Calculated properties

Calculations on KB$_{6}$ [Pm$\bar{3}$m] with r2SCAN+rVV10 yield an a of 4.205 Å. In experiments on it, a = 4.233 Å (cubic).

Calculations on iseite (Mn$_{2}$Mo$_{3}$O$_{8}$) with LAK yield a spin moment of manganese of 4.14 Bohr magnetons and a spin moment of molybdenum of 0.01 Bohr magnetons. In the lab, Mn2Mo3O8 (P63mc) shows an ordered moment of 4.2 μB (for Mn, 2 K, neutron powder diffraction).

With PBEsol, we obtain for CaFe4Sb12 [Im-3] a spin moment of iron of 0.53 Bohr magnetons.

With CAM-B3LYP, we obtain for Ba3Sr2Ti5O15 [C2/m] (on the r2SCAN structure) a theoretical minimum direct band gap of 6.41 eV. Experiment gives Ba0.6Sr0.4TiO3 (alloy, Pm-3m) a smallest direct gap of 3.55 eV (film, optical transmission).

With HSE06, we obtain for scheelite-type BaMoO4 [I41/a] a volume per atom of 16.9 Å3/atom. In the lab, BaMoO4 (I41/a) shows a volume of 16.67 Å³/atom (298 K, diffraction).

With BEEF-vdW, we obtain for Cu$_{4}$O$_{3}$ [I4$_{1}$/amd] an a of 5.983 Å and a c of 9.943 Å. Experimentally, it has a = 5.84, c = 9.93 Å (paramelaconite, tetragonal).

With HSEsol, we obtain for B1 CeN a magnetic moment per atom of 0.49 μ_B/atom.

Calculations on Sr$_{2}$CuO$_{2}$Cl$_{2}$ [I4/mmm] with revPBE+D3 yield a magnetic moment per atom of 0.00 μ_B/atom.

Calculations on Cs$_{3}$Cu$_{2}$I$_{5}$ [Pnma] (r2SCAN+rVV10 optimized structure) with r2SCANh yield a theoretical E$_{g}$ of 3.77 eV. In experiments on it, the band gap is 3.8 eV (single crystal).

With QSGW with the vertex, we obtain for BSb [F$\bar{4}$3m] (structure from r2SCAN relaxation) a theoretical minimum direct band gap of 3.35 eV.

Calculations on PbCrO4 [P21/c] with HSE06 yield an a of 6.844 Å, a lattice parameter b of 7.512 Å, a c of 8.826 Å and a β of 126.51 °. In the lab, it shows b = 7.438 Å (single crystal, single-crystal X-ray diffraction, on the paper's own axes).

With BLYP, we obtain for half-Heusler TiCoSb [F$\bar{4}$3m] an orientation-averaged shear modulus G of 64.7 GPa, an effective isotropic Young modulus Y of 165 GPa, a Poisson's ratio (polycrystalline average) of 0.277, an elastic modulus C$_{11}$ of 224 GPa, an elastic modulus C$_{12}$ of 73.3 GPa and an elastic modulus C$_{13}$ of 73.3 GPa. As measured, it has a Young's modulus of 196 GPa (half-Heusler, polycrystal, PEM).

With LAK, we obtain for Heusler Ru$_{2}$MnGa a spin moment of manganese of 3.40 Bohr magnetons.

With revPBE, we obtain for BaMn$_{2}$Sb$_{2}$ [I4/mmm] (remark: in its own antiferromagnetic order) a magnetic moment per atom of 0.00 μ_B/atom.

Calculations on LiNb$_{3}$O$_{8}$ [P2$_{1}$/c] with BLYP yield an optical permittivity ε$_{opt}$ of 5.38.

Calculations on tetragonal KN3 [I4/mcm] with BLYP (remark: of the electrons alone, at long wavelengths) yield an index of refraction of 1.55 and a Δn of 0.217. As measured, KN3 (I4/mcm) has a size of the birefringence of 0.14 (at 589 nm, approximate value).